Computed values

According to PBE+D3(BJ), ordered TiSTe0.25Se0.75 [P3m1] has a unit-cell edge length a of 6.863 Å, a length of lattice vector c of 5.895 Å, a calculated density of 4.724 g/cm3, a mean nearest-neighbour distance of 2.462 Å and an average spacing between adjacent layers of 5.895 Å.

At the r2SCAN level, a (100)-oriented Ge2NiPt surface [Pmn2_1] (3.6 Å thick film) shows a specific surface energy of 1.01 J/m2.

According to r²SCAN+D3(BJ), an isolated sheet of 1T-Se2Sn [P-3m1] (N = 2 layers) has an effective mass of electrons of 0.31 m₀.

According to PBE, a (001)-oriented rock-salt LaS surface (11.6 Å thick film) has a calculated bandgap energy of 0.00 eV. When bulk LaS (Fm-3m) is measured, the band gap is 0 eV (a metal, no gap).

At the rev-vdW-DF2 level, the (010) surface of HfPtSi [Pnma] (3.9 Å film) (remark: doubtful: it includes the strain energy of another functional's geometry) shows a specific surface energy of 2.27 J/m2.

At the PBEsol level, LiNbN2 [R-3m] shows an average volume per atom of 10.2 Å3/atom.

At the PET-OMat-S (machine-learned potential) level, a (110)-oriented CdHgNaSc surface [P4mm] (7.4 Å thick film) shows a specific surface energy of 0.60 J/m2.

According to HSE06@PBE, a (11-20)-oriented ordered Mg0.25Zn0.75O surface [P3m1] (4.9 Å thick film) has a calculated bandgap energy of 3.65 eV. In the lab, Mg0.25Zn0.75O (alloy, wurtzite, P63mc) shows a band gap of 3.8 eV (film, 300 K, optical absorption).

At the PW91 level, ordered Ba0.25Sr0.25Ca0.5F2 [P2/m] (remark: doubtful) shows a directionally averaged hole effective mass (harmonic mean) of 3.491 m₀.

According to HSE06, a neutral missing hafnium atom (next to 4 S and 2 Se) in a sheet of HfSSe (36-atom supercell) has a calculated width of the largest electronic gap close to EF of 1.121 eV, a calculated E_gap (HOMO-LUMO) of 0.000 eV and a largest atomic spin magnetic moment of 0.448 μ_B.

According to TPSS, beta-Ge3N4 (remark: doubtful: it includes the strain energy of another functional's geometry) has a ΔEf of 0.03 eV/atom. Measurements on Ge3N4 (phase not stated) find a formation enthalpy of -15.1 kcal/mol, or -0.0935 eV/atom (298 K).

At the PBE level, a substitutional oxygen impurity at the nitrogen site in MoN [P6_3/mmc] (6.25% O doping) shows a unit-cell edge length a of 2.858 Å, a length of lattice vector c of 11.44 Å, an avg. dopant–NN distance (6 neighbors) of 2.237 Å and a change in cell volume per atom of 0.387 %.